According to GGA-PBE, ZnCd3S2Te2 (space group Pm) has a volume of 29 Å3/atom. At the LDA+SOC level, an atomically thin sheet of Cd2AsBr (remark: doubtful: it includes the strain energy of another functional's geometry) shows an E_form of -0.3 eV per atom. According to r²SCAN, an atomically thin sheet of TiSSe (2L, θ = 180°, Se atop S) has a work function φ of 5.6 eV. According to PET-OMAD-S (machine-learned potential), fcc Al has a volume of 16 Å3/atom. When it is measured, the volume is 16.41 Å³/atom (diffraction). According to GGA-PBE, HgCdO2 (space group P4/mmm) ((3+3) SL) has a calculated bandgap of 0.0 eV. At the r²SCAN+rVV10 level, a sheet of TaSe2 (two layers, turned 180°, Se over a hollow) shows a work function φ of 5.6 eV. According to GGA-PBEsol, InGaAl2P4 (space group Pm) (3 + 3 superlattice) has a ρ of 3.498 g/cm^3, an average distance from each atom to its closest neighbor of 2.379 angstrom, a unit-cell edge length a of 6.784 angstrom, a b lattice parameter of 3.923 angstrom, a lattice parameter c of 19.39 angstrom and a β angle of the conventional unit cell of 90.04 °. According to LDA+U, an atomically thin sheet of CoCl2 (bilayer, parallel stacking, Cl over Co) has a largest local spin magnetic moment μ_spin of 2.641 μ_B. At the revPBE level, Al2GaInO6 (space group Cm) ((1+1) SL) shows a volume of 11 Å3/atom. According to GGA-PBE, PdRu (space group P-3m1) ((3+3) SL) has a ρλ product along [001] of 11.59 10⁻¹⁶ Ω m². According to MACE-MPA-0 (machine-learned potential), AuAgInSn (space group P2/m) (2 + 2 superlattice) (remark: doubtful: it relaxed to a cell whose proportions differ from the given one's by over 8%) has an E_form of -0.1 eV per atom. At the GGA-PBE level, Hf2C (space group P42/mnm) shows a density of states N(E) averaged over approximately EF ± 0.4 eV of 0.568 states/eV per atom. At the GGA-PBE level, CdZnTe2 (space group P3m1) ((4+4) SL) shows a ρ of 5.470 g/cm^3, an average distance from each atom to its closest neighbor of 2.749 angstrom, a unit-cell edge length a of 4.510 angstrom, a lattice parameter c of 29.85 angstrom, an average distance d_avg from Zn to the 4 nearest atoms of 2.723 angstrom and an average distance d_avg from Cd to the 4 nearest atoms of 2.829 angstrom. At the LDA level, Re2WNbP4 (space group Pmm2) ((1+1) SL) shows a density of states N(E) averaged over approximately EF ± 0.4 eV of 0.494 states/eV per atom. According to rev-vdW-DF2, a sheet of MoTe2 (two layers, turned 180°, Te over Te) has a calculated minimum direct band gap of 1.133 eV. At the r²SCAN level, Mg3Sb2As2P2 (space group Cmm2) ((1+1) SL) shows a density of states N(E) averaged over approximately EF ± 0.4 eV of 0.231 states/eV per atom. According to SevenNet-0 (machine-learned potential), InAlB4P4As2 (space group P-4m2) ((1+1) SL) has an E_form of -0.1 eV per atom. According to GGA-PBE, TiCdCSe (space group Pmm2) has an E_form of -0.1 eV per atom. At the MACE-MPA-0 (machine-learned potential) level, In2NAs (space group P-4m2) shows a volume of 22 Å3/atom. At the GGA-PBE level, Ba2TeSe (space group P4/mmm) ((3+3) SL) shows a harmonic average of the effective mass of holes over crystal directions of 0.401 m0. According to PBE+D3(BJ), a sheet of Hf2N2IBr (two layers, parallel, I over Br) has a unit-cell edge length a of 3.639 angstrom, an average distance from each atom to its closest neighbor of 2.415 angstrom, a geometric thickness (center to center of the outermost atoms) of 17.25 angstrom and a center-to-center interlayer distance of 10.52 angstrom. According to GGA-PBE, cubic Laves phase Co2Hf has a volume of 14 Å3/atom. Experimentally, Co2Hf (Fd-3m) has a volume of 13.68 Å³/atom (diffraction). At the GGA-PBEsol level, Cu4O2SeS (space group P2_1) ((2+2) SL) shows an E_form of -0.3 eV per atom. According to HSE, a sheet of PbHgTe2 (remark: doubtful) has a CBM depth below vacuum of 4.4 eV. According to PBE+D3(BJ), SnVSe2S2 (space group P-3m1) ((4+4) SL) has a net magnetization of 0.2 Bohr magnetons per atom. At the LDA level, BAlSbAs (space group Pm) (1 + 1 superlattice) shows a volume of 20 Å3/atom. At the MACE-MPA-0 (machine-learned potential) level, HfNbC2 (space group P-6m2) shows a volume of 14 Å3/atom. At the HSE level, an atomically thin sheet of LuLaGeI2 (bilayer, 0° twist, I atop I) (remark: doubtful: the run may have ended in a false, metastable or unconverged electronic or spin state) shows an ionisation energy of 4.2 eV. According to GGA-PBE, Ag (space group Fm-3m) has a unit-cell edge length a of 4.146 angstrom, a ρ of 10.05 g/cm^3, an average distance from each atom to its closest neighbor of 2.932 angstrom and an average distance d_avg from Ag to the 12 nearest atoms of 2.932 angstrom. In the lab, it shows a = 4.08 Å (photographic X-ray diffraction) and a density of 10.5 g/cm³ (cubic close-packed). At the rev-vdW-DF2 level, an atomically thin sheet of PbBr2 (bilayer, 180° twist, Br above subsurface Br) shows a unit-cell edge length a of 4.408 angstrom, an average distance from each atom to its closest neighbor of 3.057 angstrom, a geometric thickness (center to center of the outermost atoms) of 9.747 angstrom and a center-to-center interlayer distance of 6.356 angstrom. According to SevenNet-0 (machine-learned potential), Co4Fe2ZnAl (space group P4/mmm) ((1+1) SL) has an E_form of -0.2 eV per atom. According to GGA-PBEsol, In2IBr (space group Amm2) ((1+1) SL) has a ρ of 5.553 g/cm^3, an average distance from each atom to its closest neighbor of 3.084 angstrom, a unit-cell edge length a of 4.606 angstrom, a b lattice parameter of 4.643 angstrom, a lattice parameter c of 12.21 angstrom and an average distance d_avg from I to the 5 nearest atoms of 3.275 angstrom.